Calculated properties

Within PBEsol+SOC, Zr2InB in P6_3/mmc, no. 194 is found to have a density of states within about 0.2 eV of the Fermi level of 0.703 states/eV per atom.
Within WC, AgW2O6 in Fm-3m (remark: doubtful: it includes the strain energy of another functional's geometry) is found to have an energy of formation of -1.83 eV/atom.
Within mBJ, Cr3FeO6 in R3, no. 146 ((0001) in-plane biaxial strain of -3%) is found to have a largest spin moment on one atom of 4.092 μB.
LaCu2InO4 in C2/m (-2% biaxial strain in the (001) plane) was studied in SevenNet-0 (machine-learned potential), where its energy relative to the unstrained cell equals 5.150 meV/atom and its mean in-plane stress, positive in tension equals -2.579 GPa.
Ru2MoSi6 in Immm, no. 71 was studied in DFT-PBEsol, where its density of states within about 0.2 eV of the Fermi level equals 0.263 states/eV per atom.
Within DFT-PBE, Ge2STe in Cm, no. 8 (+2.4% strain applied along the [100] axis) is found to have a mean electron mass of 0.19 m_e.
Within DFT-PBEsol, Ta2NbN3 in Pmm2, no. 25 (+1% strain applied along the [010] axis) is found to have a lattice constant a of 2.888 Å, a lattice constant b of 9.072 Å, a lattice constant c of 5.167 Å, a density of 12.19 g/cm³, a mean distance to the nearest neighbour of 2.074 Å and a shortest distance from Ta to its first shell of neighbours of 2.025 Å.
K4HI3 in P4/mmm, no. 123 (with the lattice vectors of K4HBr3) was studied in DFT-PBEsol, where its shear modulus (Hill average) equals 8.66 GPa, its Young's modulus (Hill average) equals 23.45 GPa, its elastic constant C11 equals 38.74 GPa, its elastic constant C12 equals 33.31 GPa and its elastic constant C13 equals 7.59 GPa.
Within vdW-DF2, Se in Pmma, no. 51 ((100) in-plane biaxial strain of -1.2%) is found to have a density of states within about 0.2 eV of the Fermi level of 0.640 states/eV per atom, an energy relative to the unstrained cell of 1.871 meV/atom and a mean in-plane stress, positive in tension of -0.901 GPa.
Within DFT-PBE, rock-salt LiCl in Fm-3m, no. 225 (pressure: 3 GPa) is found to have a hole mass (harmonic mean over directions) of 1.258 m_e.
Within DFT-PBE, ScBN2 in R3m, no. 160 is found to have a static permittivity of 36.2.
Nb3Co3Ge2Si in P-62m, no. 189 was studied in DFT-PBEsol, where its net moment equals 0.16 μB/atom.
Ni6Ge2P in P-62m, no. 189 ((0001) in-plane biaxial strain of +1%) was studied in DFT (LDA), where its volume equals 11.1 Å³/atom.
Within DFT-PBE, NbWHf2O8 in Immm, no. 71 is found to have a volume of 12.1 Å³/atom.
Li3CrS4 in P-43m, no. 215 was studied in DFT (LDA), where its density of states within about 0.2 eV of the Fermi level equals 0.432 states/eV per atom, its spin polarisation near the Fermi level equals 99.65 % and its largest spin moment on one atom equals 0.905 μB.
Within DFT-PBEsol, In5Ga3Te8 in C2 (-0.8% biaxial strain in the (100) plane) (remark: doubtful: the gap is so narrow that the bands may be crossed or inverted) is found to have a theoretical smallest direct gap of 0.315 eV.
In4P3As in Pmm2, no. 25 was studied in DFT (LDA), where its theoretical smallest direct gap equals 0.313 eV.
RbKSn2O3 in R-3m was studied in DFT-PBEsol, where its volume equals 22.0 Å³/atom.
Within PET-OMAD-S (machine-learned potential), Cu3Ag3Sn2 in Pmm2, no. 25 ((001) in-plane biaxial strain of +1%) is found to have a volume of 16.2 Å³/atom.
Within rev-vdW-DF2, V3O4 in Fd-3m, no. 227 is found to have a theoretical band gap of 0.00 eV.
La3AgSiS7 in P6_3, no. 173 ((0001) in-plane biaxial strain of -1%) was studied in DFT-PBE, where its volume equals 22.9 Å³/atom. When unstrained La3AgSiS7 (P63) is measured, the volume is 22.67 Å³/atom (293 K, diffraction).
Within DFT-PBE, LaY5O9 in Cm, no. 8 is found to have a mean electron mass of 1.12 m_e.
Mg3Zn2O5 in I4/mmm, no. 139 (pressure: 20 GPa) was studied in DFT-PBE, where its mean electron mass equals 0.35 m_e.
Within DFT (LDA), Sc3Al2N5 in I4/mmm, no. 139 is found to have a volume of 10.0 Å³/atom.